Sc3MgO (Pm-3m), +1.5% [110]/[001] shear strain
functional: hybrid DFT (HSE06)
near-Fermi-level density of states (DOS, window half-width ≈ 0.2 eV): 0.427 states/eV per atom
energy difference ΔE with respect to the unstrained lattice: 1.062 meV per atom
shear stress τ: 1.262 GPa

AgSr4 (Pm-3m)
functional: hybrid DFT (HSE06)
computed VBM–CBM gap: 0.0 eV

Ag2La2Sr2Se3S3 (Cm)
functional: DFT (PBEsol)
bulk modulus B: 50 GPa

Ag2B2Te2SSe (C2)
functional: DFT (PBEsol)
computed VBM–CBM gap: 0.6 eV

HfMgN2 (Pnma)
functional: DFT (PBEsol)
atomic volume: 13 Å3/atom

CuGaSn2O6 (R3)
functional: DFT (r2SCAN)
remark: doubtful: the average over energy may be far from the value at the Fermi level itself, and can even change the other way
near-Fermi-level density of states (DOS, window half-width ≈ 0.2 eV): 0.733 states/eV per atom

3R-copper scandium oxide
functional: RPA@r2SCAN
ΔE_f: -2.6 eV atom⁻¹

PtLaGe2Si (I4mm)
functional: DFT (PBEsol)
ρ(300 K): 19 μΩ cm

TaIrSn (F-43m)
functional: RPA@r2SCAN
ΔE_f: -0.6 eV atom⁻¹

SrHe2TiF6 (Fm-3m)
functional: r2SCAN+D3(BJ)
atomic volume: 16 Å3/atom

Sn2Pd (Pnnm)
functional: PET-MAD-S 1.6 (machine-learned potential)
bulk modulus B: 79 GPa

GaInAs2 (P3m1)
functional: PET-OMAD-S (machine-learned potential)
atomic volume: 25 Å3/atom

VW5N6 (P-6m2)
functional: DFT (r2SCAN)
atomic volume: 10 Å3/atom

Sn3RuLa (I4mm)
functional: revTPSS
atomic volume: 25 Å3/atom
experimental value: Sn3RuLa (Pm-3n): volume 23.34 Å³/atom (diffraction)

SnPbSe4O12 (P-1)
functional: DFT (PBEsol)
ΔE_f: -1.0 eV atom⁻¹

Sc4B2SbTe (P-6m2)
functional: hybrid DFT (HSE06)
near-Fermi-level density of states (DOS, window half-width ≈ 0.2 eV): 0.547 states/eV per atom

Al2InP2Sb (Cm), -1.2% [100] uniaxial strain
functional: SOGGA11-X
computed VBM–CBM gap: 3.4 eV

OsBaO3 (Pm-3m)
functional: DFT (r2SCAN)
near-Fermi-level density of states (DOS, window half-width ≈ 0.2 eV): 0.813 states/eV per atom

ZrKRbF6 (P312)
functional: DFT (r2SCAN)
remark: without LO-TO splitting
maximum zone-center phonon frequency (no LO-TO splitting): 567 cm⁻¹

Sr2Cs2PAs (P4mm)
functional: PET-OMAD-S (machine-learned potential)
elastic stiffness coefficient c44: 4.00 GPa
Poisson's ratio (Voigt–Reuss–Hill average): 0.311
v_L (polycrystal): 2.780 km/s
polycrystalline transverse sound velocity: 1.457 km/s
elastic Debye temperature θ_D: 143.6 K

In3BN3P (P3m1), -2% biaxial strain in the (11-20) plane
functional: optB88-vdW
atomic volume: 15 Å3/atom

Ga2Ca3P4 (C2/c)
functional: hybrid DFT (HSE06)
computed E_g^dir: 1.793 eV

InCu4Ca (F-43m), +1.5% [001] uniaxial strain
functional: DFT (r2SCAN)
D_calc: 7.284 g/cm^3
mean distance to the closest neighbouring atom: 2.659 Å
d_min(Cu–first shell): 2.503 Å
longest Cu–neighbour distance in the first coordination sphere: 2.563 Å
⟨ε_⊥⟩: -0.478 %

Ni3Co (I4/mmm)
functional: hybrid DFT (HSE06)
remark: doubtful: it relaxed to a cell whose proportions differ from the given one's by over 8%
near-Fermi-level density of states (DOS, window half-width ≈ 0.2 eV): 0.326 states/eV per atom
spin polarization near E_F: -35.79 %
maximum local spin moment: 2.290 μ_B
experimental value: Ni3Co (Fm-3m): ordered moment 1.9 μB (for Co, neutron diffraction)

WRuNi2 (I-4m2)
functional: HISS
frequency of the lowest Γ-point optical mode (negative values denote imaginary frequencies): 139.7 cm⁻¹

β-TaNO (P2_1/c), under biaxial strain of -1% in the (001) plane
functional: DFT (PBEsol)
frequency of the lowest Γ-point optical mode (negative values denote imaginary frequencies): 133.8 cm⁻¹
average high-frequency dielectric constant: 8.906
direction-averaged n(0): 2.984

InZr2N MAX phase, +1.5% uniaxial deformation along [0001], cell otherwise fixed
functional: DFT (r2SCAN)
mean distance to the closest neighbouring atom: 2.500 Å
d_min(In–first shell): 3.155 Å
longest In–neighbour distance in the first coordination sphere: 3.292 Å

SnSrBa (F-43m)
functional: DFT (r2SCAN)
atomic volume: 46 Å3/atom

SrAgZn2Sn (Imm2)
functional: r2SCAN+rVV10+SOC
ΔE_f: -0.3 eV atom⁻¹

Al4CuMo (P4/mmm)
functional: EAM (force field)
remark: doubtful: it relaxed to a cell whose proportions differ from the given one's by over 8%
elastic stiffness coefficient c11: 57.89 GPa
elastic stiffness coefficient c12: 113.0 GPa
elastic stiffness coefficient c13: 70.81 GPa
elastic stiffness coefficient c33: 82.72 GPa
elastic stiffness coefficient c44: 10.95 GPa

Ge2Si7C (R3m)
functional: GFN1-xTB (tight binding)
atomic volume: 20 Å3/atom

Ru2YGe2 (I4/mmm), in the unit cell of CaRu2Ge2
functional: DFT-LDA
computed VBM–CBM gap: 0.0 eV